Calculated properties

Calculations on monoclinic sodium nickelate with DFT (r2SCAN) yield a total magnetic moment per atom of 0.25 Bohr magnetons per atom.
Calculations on alpha-MnMoO4 [C2/m] with revPBE+D3 (remark: D3 may have made this false; in its own antiferromagnetic order) yield a total magnetic moment per atom of 0.00 Bohr magnetons per atom.
With vdW-DF3-opt2, we obtain for kagome CsTi3Bi5 a total magnetic moment per atom of 0.00 Bohr magnetons per atom.
With DFT-LDA, we obtain for full-Heusler Fe2VSn (remark: in its own antiferromagnetic order) a total magnetic moment per atom of 0.00 Bohr magnetons per atom.
With vdW-DF-cx, we obtain for MgZn2-type ScOs2 a total magnetic moment per atom of 0.00 Bohr magnetons per atom.
Calculations on hexagonal CrH [P63/mmc] with r2SCANh (remark: in its own antiferromagnetic order) yield a total magnetic moment per atom of 0.00 Bohr magnetons per atom.
Calculations on CuAl2-type iron digermanide with vdW-DF-cx (remark: in its own antiferromagnetic order) yield a total magnetic moment per atom of 0.00 Bohr magnetons per atom.
With vdW-DF3-opt2, we obtain for rock salt vanadium monoxide [Fm-3m, no. 225] (remark: in its own antiferromagnetic order) a total magnetic moment per atom of 0.00 Bohr magnetons per atom.
Calculations on CaCuP2O7 [P21/c] with B3LYP (remark: in its own antiferromagnetic order) yield a total magnetic moment per atom of 0.00 Bohr magnetons per atom.
Calculations on hexagonal pentatitanium trisilicide with rev-vdW-DF2 yield a total magnetic moment per atom of 0.00 Bohr magnetons per atom.
With rVV10, we obtain for Mn3Al2Si3O12 [Ia-3d] (remark: in its own antiferromagnetic order) a total magnetic moment per atom of 0.00 Bohr magnetons per atom.
With r2SCAN+D3, we obtain for GdCd4O(BO3)3 [Cm] (remark: in its own antiferromagnetic order) a total magnetic moment per atom of 0.00 Bohr magnetons per atom.
With BEEF-vdW, we obtain for A15 niobium-germanium [Pm-3n, no. 223] a total magnetic moment per atom of 0.00 Bohr magnetons per atom.
With PBE+D3, we obtain for hcp dysprosium [P63/mmc, no. 194] (remark: 4f moments left out) a total magnetic moment per atom of 0.00 Bohr magnetons per atom. Measurements on it find a saturation moment per atom of 10 μB.
With revPBE+D3, we obtain for hexagonal Ce3Ga3Ge2O10S3 [P-62c, no. 190] a total magnetic moment per atom of 0.10 Bohr magnetons per atom.
With RPBE, we obtain for hexagonal Laves phase ScFe2 [P63/mmc, no. 194] a total magnetic moment per atom of 0.99 Bohr magnetons per atom. As measured, it has a net moment of 0.967 μB/atom (at 4.2 K, by magnetometry).
Calculations on hematite (iron(III) oxide) with r2SCANh (remark: in its own antiferromagnetic order) yield a total magnetic moment per atom of 0.00 Bohr magnetons per atom. Experimentally, Fe2O3 (R-3c) has a saturation moment per atom of 0.002 μB (α (hematite), in a saturating field, along perpendicular to [111], weak ferromagnetic moment of canted antiferromagnet).
With revTPSS, we obtain for Fe3Al [Fm-3m] a total magnetic moment per atom of 1.50 Bohr magnetons per atom. Experimentally, Fe3Al (Fm-3m) has a saturation moment per atom of 1.3 μB.
With rev-vdW-DF2, we obtain for tetragonal Na2Ti2As2O [I4/mmm, no. 139] a total magnetic moment per atom of 0.03 Bohr magnetons per atom.
With revTPSS, we obtain for hexagonal Y5Pb3 intermetallic [P63/mcm, no. 193] a total magnetic moment per atom of 0.00 Bohr magnetons per atom.
With PBE+U, we obtain for Tb3Fe5O12 garnet (remark: 4f moments left out) a total magnetic moment per atom of 0.25 Bohr magnetons per atom. Experimentally, it has a saturation moment per atom of 0.91 μB (garnet, saturation moment at 0 K).
With vdW-DF2, we obtain for ε-iron monosilicide [P213, no. 198] a total magnetic moment per atom of 0.00 Bohr magnetons per atom. Measurements on FeSi (phase not stated) find a saturation moment per atom of 0.1 μB (5 K, disordered alloy, per Fe atom, magnetisation measurements).
Calculations on half-Heusler MnNiSb [F-43m, no. 216] with r2SCAN0 yield a total magnetic moment per atom of 1.39 Bohr magnetons per atom. When MnNiSb (F-43m) is measured, the saturation moment per atom is 1.31 μB (cubic, low temperature).
With B3LYP, we obtain for spinel CoCr2O4 [Fd-3m] a total magnetic moment per atom of 0.43 Bohr magnetons per atom. In the lab, it shows a net moment of 0.0114 μB/atom (the net moment of a conical spiral, on a single crystal).